Task: estimate the r2SCAN+rVV10 result for Na2MgCl4 in I-42d.
Answer: volume per atom 24.9 Å³ per atom

Task: estimate the r²SCAN result for Cu2 Lu1 Si2 in I4/mmm, tetragonal.
Answer: volume per atom 15.0 Å³ per atom

Task: estimate the r²SCAN result for Mn6Co6BP5 in P-62m.
Answer: volume per atom 11.0 Å³ per atom

Task: estimate the r2SCANh result for Hf1 O6 Te1 Zn1 in P4₂nm, tetragonal.
Answer: volume per atom 11.6 Å³ per atom

Task: estimate the r²SCAN result for YCoP in I41md (no spin).
Answer: volume per atom 16.6 Å³ per atom

Q: What does r2SCAN+rVV10 give for Mn(NH2)2 in Ibam?
A: The volume per atom is 9.0 Å³ per atom.
Experiment gives Mn(NH2)2 (I41/acd) a volume of 9.42 Å³/atom (diffraction).

Task: estimate the r2SCAN+U result for Al1 Ca1 Co1 La1 O6 in R3, rhombohedral.
Answer: volume per atom 10.5 Å³ per atom

Task: estimate the PBE result for F6 Mg1 Mn1 Ni1 in C2/m, monoclinic.
Answer: volume per atom 12.1 Å³ per atom

Q: What does PBEsol give for Ag2 Br4 Hg1 in Cmmm, orthorhombic?
A: The volume per atom is 26.1 Å³ per atom.

Task: estimate the HSEsol result for I4 K1 Lu1 in P2/c, monoclinic.
Answer: volume per atom 44.8 Å³ per atom

Task: estimate the r2SCAN+U result for Ba3 Mn1 Nb2 O9 in P3̄m1, trigonal.
Answer: volume per atom 14.1 Å³ per atom
Experiment gives it a volume of 13.93 Å³/atom (diffraction).

Q: What does r2SCAN+rVV10 give for Cs4 Fe4 O9 in P3̄, trigonal?
A: The volume per atom is 20.5 Å³ per atom.

Q: What does r²SCAN give for Bi1 In1 O3 in R3̄, rhombohedral?
A: The volume per atom is 14.3 Å³ per atom.
Measurements on Bi1 In1 O3 (Pna21) find a volume of 13.99 Å³/atom (diffraction).

Task: estimate the r2SCAN0 result for O7 S1 Si2 in Cm, monoclinic.
Answer: volume per atom 14.4 Å³ per atom

Task: estimate the r²SCAN result for Fe1 P2 W1 in P2₁/m, monoclinic.
Answer: volume per atom 13.6 Å³ per atom

Q: What does HSE06 give for Cs1 K2 Lu3 O6 in Cmcm, orthorhombic?
A: The volume per atom is 16.2 Å³ per atom.

Task: estimate the r²SCAN result for Co1 K1 Ni1 Se2 in C222, orthorhombic.
Answer: volume per atom 20.8 Å³ per atom

Task: estimate the r2SCAN+rVV10 result for Mn2WO6 in P312.
Answer: volume per atom 10.6 Å³ per atom

Q: What does r²SCAN give for Ga1 Mn1 Rh1 in P6₃/mmc, hexagonal?
A: The volume per atom is 14.2 Å³ per atom.

Task: estimate the r2SCAN+rVV10 result for Br8 Hf1 Th1 in I4̄m2, tetragonal.
Answer: volume per atom 29.5 Å³ per atom

Q: What does PBE give for B1 Be1 H6 Li1 in Cc, monoclinic?
A: The volume per atom is 9.4 Å³ per atom.

Task: estimate the r²SCAN result for beta-K₂AgF₄.
Answer: volume per atom 17.8 Å³ per atom
When K2AgF4 (Cmce) is measured, the volume is 17.95 Å³/atom (200 K, diffraction).

Q: What does HSE06 give for As3 Ba2 Cu1 Zn2 in P6₃/mmc, hexagonal?
A: The volume per atom is 24.7 Å³ per atom.

Task: estimate the r²SCAN result for Cr1 Cs1 Te2 in P6₃/mmc, hexagonal.
Answer: volume per atom 32.9 Å³ per atom

Q: What does r²SCAN give for Cu1 Mn1 Ti2 in P4/mmm, tetragonal?
A: The volume per atom is 13.6 Å³ per atom.

Task: estimate the PBE result for Rh3 Y7 in P6₃mc, hexagonal.
Answer: volume per atom 26.1 Å³ per atom

Task: estimate the r²SCAN result for ordered ScMg₁.₅Zn₃.₅ in P3̄m1, trigonal.
Answer: volume per atom 17.0 Å³ per atom

Q: What does r²SCAN give for Eu3 O4 Sr1 in Pm3̄m, cubic?
A: The volume per atom is 16.4 Å³ per atom.

Task: estimate the r²SCAN result for Ca2 Hg1 Pt2 in C2/c, monoclinic.
Answer: volume per atom 22.2 Å³ per atom

Task: estimate the r²SCAN result for Au4 Ga2 Ti1 Zn1 in P4/mmm, tetragonal.
Answer: volume per atom 16.4 Å³ per atom

Q: What does PBE give for Cr2WN4 in Fd-3m?
A: The volume per atom is 10.5 Å³ per atom.

Task: estimate the r2SCAN+rVV10 result for Br6 Na2 Pt1 in R3̄, rhombohedral.
Answer: volume per atom 27.5 Å³ per atom